{"formula": "germanium carbide", "sg": "R3m, rhombohedral", "xc": "PET-MAD-S 1.6 (machine-learned potential)", "volume [Å³ per atom]": 11.9}
{"formula": "gold", "sg": "R-3m, rhombohedral", "xc": "WC", "volume [Å³ per atom]": 17.1, "observed": "Au (Fm-3m): volume 16.96 Å³/atom (diffraction)"}
{"formula": "Ag10PtAu", "sg": "Fmmm, orthorhombic", "case": "-1.5% equibiaxial strain in (100)", "xc": "DFT (r2SCAN)", "volume [Å³ per atom]": 16.9}
{"formula": "Li2CaMgBr4Cl2", "sg": "P1, triclinic", "case": "uniaxial strain ε = +1% along [010]", "xc": "DFT (PBEsol)", "volume [Å³ per atom]": 24.1}
{"formula": "Ga4Al2Sb3As3", "sg": "P-4m2, tetragonal", "xc": "PET-OMat-S (machine-learned potential)", "volume [Å³ per atom]": 26.8}
{"formula": "YLuTa2O8", "sg": "C2", "xc": "DFT (r2SCAN)", "volume [Å³ per atom]": 12.0}
{"formula": "ZrPtS4", "sg": "Cm, monoclinic", "xc": "HSE06+D3(BJ)", "volume [Å³ per atom]": 18.9}
{"formula": "BeCd3SeTe3", "sg": "R3m, rhombohedral", "xc": "N12", "volume [Å³ per atom]": 30.2}
{"formula": "TiPt6Pd", "sg": "P4/mmm", "xc": "r²SCAN+SOC", "volume [Å³ per atom]": 15.1}
{"formula": "TiSnS4", "sg": "P2221, orthorhombic", "xc": "DFT (PBEsol)", "volume [Å³ per atom]": 25.5}
{"formula": "ordered In0.8Ga0.2P0.6As0.4", "sg": "R3m, rhombohedral", "xc": "MACE-MPA-0 (machine-learned potential)", "volume [Å³ per atom]": 26.7}
{"formula": "Ba2N2F", "sg": "C2/c, monoclinic", "case": "+1% equibiaxial strain in (001)", "xc": "DFT (PBEsol)", "volume [Å³ per atom]": 19.4}